First-principles data

Ho<sub>2</sub>SiI<sub>2</sub> in R-3m
functional: r2SCAN+D4
ΔE<sub>f</sub>: -1.33 eV per atom

BaSrNiWO<sub>6</sub> in F-43m
functional: r2SCAN+U
ΔE<sub>f</sub>: -2.61 eV per atom

Y<sub>5</sub>Sb<sub>3</sub> in P6<sub>3</sub>/mcm
functional: DFT (PBEsol)
ΔE<sub>f</sub>: -1.04 eV per atom
expt.: formation enthalpy = -888.4 kJ/mol (powder, high-temperature direct synthesis calorimetry)

Ta<sub>2</sub>CTe<sub>2</sub> in P3m1
functional: vdW-DF-cx
ΔE<sub>f</sub>: -0.51 eV per atom

Cd<sub>2</sub>PbAs<sub>4</sub> in Pnma
functional: r2SCAN meta-GGA
ΔE<sub>f</sub>: -0.09 eV per atom

AgCuAl<sub>2</sub>S<sub>4</sub> in I-42m
functional: r2SCAN meta-GGA
ΔE<sub>f</sub>: -0.90 eV per atom

Sr<sub>16</sub>WSi<sub>7</sub>O<sub>32</sub> in P1
functional: r2SCAN0
ΔE<sub>f</sub>: -3.22 eV per atom

PbSb2Te4 in R-3m
functional: r2SCAN+rVV10
ΔE<sub>f</sub>: -0.23 eV per atom

La4Ti5Te3O24 in P1
functional: r2SCAN meta-GGA
ΔE<sub>f</sub>: -2.84 eV per atom

K<sub>2</sub>TiSi<sub>3</sub>O<sub>9</sub> in P6<sub>3</sub>/m
functional: r2SCAN+rVV10
ΔE<sub>f</sub>: -3.01 eV per atom
expt.: formation enthalpy = -4395.1 kJ/mol (wadeite, 298 K, drop-solution calorimetry)

Y<sub>3</sub>ScO in Pm-3m
functional: r2SCAN+rVV10
ΔE<sub>f</sub>: -1.22 eV per atom

rock-salt LaN
functional: r2SCAN meta-GGA
ΔE<sub>f</sub>: -1.52 eV per atom
expt.: formation enthalpy = -72 kcal/mol (NaCl type)

Mg<sub>4</sub>Hg<sub>11</sub>MnSe<sub>16</sub> in I-42m
functional: r2SCAN+rVV10
ΔE<sub>f</sub>: -0.56 eV per atom

K<sub>2</sub>Ag<sub>2</sub>GeS<sub>4</sub> in Fddd
functional: r2SCAN meta-GGA
ΔE<sub>f</sub>: -0.80 eV per atom

ZrSiPo in P4/nmm
functional: r2SCAN meta-GGA
ΔE<sub>f</sub>: -0.71 eV per atom

LiSi<sub>2</sub>As<sub>3</sub> in Cc
functional: r2SCAN+rVV10
ΔE<sub>f</sub>: -0.26 eV per atom

Pd<sub>5</sub>Ag<sub>2</sub>Sb in I4/mmm
functional: r2SCAN meta-GGA
ΔE<sub>f</sub>: -0.25 eV per atom

Cd<sub>3</sub>ZnS<sub>4</sub> in Pmn2<sub>1</sub>
functional: HSE06 hybrid DFT
ΔE<sub>f</sub>: -0.82 eV per atom

Al<sub>2</sub>Te<sub>2</sub>S in Pmmn
functional: optB86b-vdW
ΔE<sub>f</sub>: -0.64 eV per atom

La3AlGe in Pmc21
functional: r2SCAN meta-GGA
ΔE<sub>f</sub>: -0.60 eV per atom

Ba<sub>2</sub>Ge<sub>2</sub>Se<sub>5</sub> in Pnma
functional: r2SCAN meta-GGA
ΔE<sub>f</sub>: -1.31 eV per atom

TiMnGe in P-62m
functional: r2SCAN meta-GGA
ΔE<sub>f</sub>: -0.58 eV per atom

6H-perovskite Ba<sub>3</sub>BiRu<sub>2</sub>O<sub>9</sub>
functional: r2SCAN meta-GGA
ΔE<sub>f</sub>: -2.04 eV per atom

MnCo6Al5 in P-3m1
functional: r2SCAN meta-GGA
ΔE<sub>f</sub>: -0.47 eV per atom

AlTi<sub>6</sub>GeN<sub>4</sub> in P-6m2, spin-paired calculation
functional: r2SCAN meta-GGA
ΔE<sub>f</sub>: -1.51 eV per atom

PtCdSi in Pnma
functional: r2SCAN meta-GGA
ΔE<sub>f</sub>: -0.41 eV per atom

Ag<sub>2</sub>CdSnTe<sub>2</sub>Se<sub>2</sub> in Fmm2
functional: r2SCAN meta-GGA
ΔE<sub>f</sub>: -0.33 eV per atom

CdAlSbTe in R3m
functional: rev-vdW-DF2
ΔE<sub>f</sub>: -0.27 eV per atom

Ta<sub>4</sub>Ni<sub>9</sub>Cu<sub>3</sub> in Pmm2
functional: r2SCAN meta-GGA
ΔE<sub>f</sub>: -0.24 eV per atom

Pd<sub>4</sub>Au<sub>5</sub> in I4/mmm
functional: r2SCAN meta-GGA
ΔE<sub>f</sub>: -0.10 eV per atom

Ag<sub>15</sub>CuCd<sub>8</sub>Si<sub>8</sub>S<sub>32</sub> in P1
functional: r2SCANh
ΔE<sub>f</sub>: -0.61 eV per atom

Hf<sub>6</sub>CN<sub>2</sub> in P-31m
functional: r2SCAN meta-GGA
ΔE<sub>f</sub>: -1.16 eV per atom